Computed values

When HfNbC2 (#123) is calculated with PBEsol, the volume per atom is 11.6 Å³ per atom.

We ran r2SCAN on NbRuCuAl (Pmmm) (+0.8% biaxial strain in the (001) plane) and found that its volume per atom is 14.6 Å³ per atom.

We ran r2SCAN on GaAl3N4 (P-4m2) and found that its volume per atom is 10.7 Å³ per atom.

Experiment gives unstrained SnSb (Fm-3m) a volume of 28.79 Å³/atom (diffraction). When rock-salt SnSb (Fm-3m) (+1% biaxial strain in the (001) plane) is calculated with r2SCAN, the volume per atom is 29.5 Å³ per atom.

We ran PBE on BeY2P2S (P-6m2) and found that its volume per atom is 25.1 Å³ per atom.

We ran PBE on NbWO4 (#65) and found that its volume per atom is 11.6 Å³ per atom.

We ran LDA on Ag2PtGa (#216) and found that its volume per atom is 15.4 Å³ per atom.

When BaCd2P2 (#164) (-2.4% (0001) biaxial strain) is calculated with PBE, the volume per atom is 25.2 Å³ per atom.